1. cubic GaV4S8: r²SCAN+D3 modulus of elasticity in shear (isotropic) 53.6 GPa, polycrystalline Young's modulus E 133 GPa, orientation-averaged Poisson's ratio 0.244, elastic stiffness c11 146 GPa, elastic stiffness c12 57.4 GPa, elastic stiffness c13 57.4 GPa
2. γ'-molybdenum monocarbide (space group P6_3/mmc): SCAN modulus of elasticity in shear (isotropic) 140 GPa, polycrystalline Young's modulus E 371 GPa, orientation-averaged Poisson's ratio 0.326, elastic stiffness c11 543 GPa, elastic stiffness c12 166 GPa, elastic stiffness c13 325 GPa; vs observed: MoC (hexagonal): Poisson's ratio 0.204
3. hexagonal pentatitanium trisilicide: optB86b-vdW modulus of elasticity in shear (isotropic) 94.8 GPa, polycrystalline Young's modulus E 233 GPa, orientation-averaged Poisson's ratio 0.230, elastic stiffness c11 286 GPa, elastic stiffness c12 116 GPa, elastic stiffness c13 56.4 GPa; vs observed: shear modulus 96 GPa (single crystal, Hill average of elastic constants measured by resonance), Young's modulus 234 GPa (single crystal, Hill average of elastic constants measured by resonance), Poisson's ratio 0.22 (hexagonal D88 (Mn5Si3 type), single crystal, derived from measured single-crystal elastic constants), C11 285 GPa (hexagonal Ti5Si3, 298 K), C12 106 GPa (single crystal, rectangular parallelepiped resonance), C13 53.4 GPa (single crystal, rectangular parallelepiped resonance)
4. wurtzite beryllium oxide: revPBE modulus of elasticity in shear (isotropic) 150 GPa, polycrystalline Young's modulus E 360 GPa, orientation-averaged Poisson's ratio 0.201, elastic stiffness c11 413 GPa, elastic stiffness c12 110 GPa, elastic stiffness c13 78.8 GPa; vs observed: shear modulus 162 GPa (bromellite, isotropic average), Young's modulus 386 GPa (α, 99.5% BeO ceramic), Poisson's ratio 0.26 (hexagonal, ceramic, 99.5% pure), C11 470 GPa (bromellite), C12 126.5 GPa (single crystal, 300 K), C13 88.48 GPa (wurtzite, single crystal, 298 K, adiabatic)
5. hcp lutetium: MS2 modulus of elasticity in shear (isotropic) 34.9 GPa, polycrystalline Young's modulus E 85.5 GPa, orientation-averaged Poisson's ratio 0.226, elastic stiffness c11 100 GPa, elastic stiffness c12 33.0 GPa, elastic stiffness c13 24.7 GPa; vs observed: shear modulus 27.2 GPa (hcp, 300 K), Young's modulus 68.6 GPa (hcp, 298 K), Poisson's ratio 0.261 (hcp, 300 K), C11 86.23 GPa (single crystal, ultrasonic), C12 32 GPa (single crystal), C13 27.8 GPa (hcp, single crystal, 198 K)
6. perovskite potassium magnesium fluoride: HSEsol modulus of elasticity in shear (isotropic) 51.0 GPa, polycrystalline Young's modulus E 126 GPa, orientation-averaged Poisson's ratio 0.232, elastic stiffness c11 150 GPa, elastic stiffness c12 42.5 GPa, elastic stiffness c13 42.5 GPa; vs observed: shear modulus 48.75 GPa (perovskite, single crystal, 293 K, Hill average of single-crystal constants, ultrasonic pulse), Poisson's ratio 0.234 (cubic perovskite, 298 K, Hill average of single-crystal elastic constants, ultrasonic pulse), C11 138.5 GPa (298 K, ultrasonic pulse superposition), C12 44.1 GPa (298 K, ultrasonic pulse superposition)
7. Be3Al2Si6O18 (space group P6/mcc): r²SCAN+D3 modulus of elasticity in shear (isotropic) 79.0 GPa, polycrystalline Young's modulus E 208 GPa, orientation-averaged Poisson's ratio 0.315, elastic stiffness c11 315 GPa, elastic stiffness c12 134 GPa, elastic stiffness c13 126 GPa; vs observed: shear modulus 78.8 GPa (beryl, single crystal, 298 K), Poisson's ratio 0.309 (beryl, single crystal, 298 K, sample of density 2.698 g/cm3, Hill average from single-crystal elastic constants, ultrasonic pulse), C11 308.5 GPa (hexagonal, single crystal, 298 K), C12 128.9 GPa (hexagonal, single crystal, 298 K), C13 118.5 GPa (hexagonal, single crystal, 298 K)
8. rock-salt HfN (space group Fm-3m): PBE0 modulus of elasticity in shear (isotropic) 169 GPa, polycrystalline Young's modulus E 425 GPa, orientation-averaged Poisson's ratio 0.255, elastic stiffness c11 626 GPa, elastic stiffness c12 122 GPa, elastic stiffness c13 122 GPa; vs observed: shear modulus 202 GPa (cubic), Young's modulus 420 GPa (ceramic, 298 K, 5% porosity), Poisson's ratio 0.25 (cubic), C11 679 GPa (rock salt), C12 119 GPa (295 K, neutron scattering)
9. Mn5Si3O12 garnet: r²SCAN0 modulus of elasticity in shear (isotropic) 64.4 GPa, polycrystalline Young's modulus E 171 GPa, orientation-averaged Poisson's ratio 0.327
10. hawleyite (cadmium sulfide): B3LYP modulus of elasticity in shear (isotropic) 19.4 GPa, polycrystalline Young's modulus E 52.0 GPa, orientation-averaged Poisson's ratio 0.337, elastic stiffness c11 68.3 GPa, elastic stiffness c12 45.7 GPa, elastic stiffness c13 45.7 GPa; vs observed: CdS (P63mc): Young's modulus 45 GPa; CdS (hexagonal, P63mc): shear modulus 15 GPa (polycrystal, 293 K), Poisson's ratio 0.38 (293 K, polycrystal average from single-crystal data)
11. spodumene (LiAlSi2O6): vdW-DF-cx modulus of elasticity in shear (isotropic) 80.5 GPa, polycrystalline Young's modulus E 202 GPa, orientation-averaged Poisson's ratio 0.258, elastic stiffness c11 216 GPa, elastic stiffness c12 92.0 GPa, elastic stiffness c13 98.3 GPa; vs observed: shear modulus 72 GPa (spodumene, single crystal, 298 K, isotropic average), Poisson's ratio 0.26 (spodumene, isotropic Voigt-Reuss-Hill average from single-crystal elastic constants); LiAlSi2O6 (keatite type, P41212): Young's modulus 118 GPa (ceramic)
12. orthorhombic lead hafnate (space group Pbam): rev-vdW-DF2 modulus of elasticity in shear (isotropic) 76.9 GPa, polycrystalline Young's modulus E 194 GPa, orientation-averaged Poisson's ratio 0.260, elastic stiffness c11 211 GPa, elastic stiffness c12 92.4 GPa, elastic stiffness c13 60.9 GPa
13. tetragonal magnesium fluoride: LAK modulus of elasticity in shear (isotropic) 55.9 GPa, polycrystalline Young's modulus E 144 GPa, orientation-averaged Poisson's ratio 0.284, elastic stiffness c11 149 GPa, elastic stiffness c12 104 GPa, elastic stiffness c13 69.8 GPa; vs observed: shear modulus 53.9 GPa, Young's modulus 142 GPa (polycrystal, 293 K, hot pressed), Poisson's ratio 0.28 (298 K), C11 138 GPa (single crystal), C12 88 GPa (single crystal), C13 62 GPa (single crystal)
14. NdB6 (neodymium hexaboride) (space group Pm-3m): DFT (PBE) modulus of elasticity in shear (isotropic) 109 GPa, polycrystalline Young's modulus E 271 GPa, orientation-averaged Poisson's ratio 0.242, elastic stiffness c11 462 GPa, elastic stiffness c12 31.7 GPa, elastic stiffness c13 31.7 GPa; vs observed: C11 469 GPa (single crystal, 200 K, ultrasonic), C12 73 GPa (single crystal, 200 K, ultrasonic)
15. PdCrO2 delafossite: r²SCAN+D3 modulus of elasticity in shear (isotropic) 72.4 GPa, polycrystalline Young's modulus E 193 GPa, orientation-averaged Poisson's ratio 0.334, elastic stiffness c11 260 GPa, elastic stiffness c12 109 GPa, elastic stiffness c13 143 GPa
16. CuSiO3·H2O (space group R-3): LAK modulus of elasticity in shear (isotropic) 42.4 GPa, polycrystalline Young's modulus E 112 GPa, orientation-averaged Poisson's ratio 0.317, elastic stiffness c11 158 GPa, elastic stiffness c12 78.2 GPa, elastic stiffness c13 66.3 GPa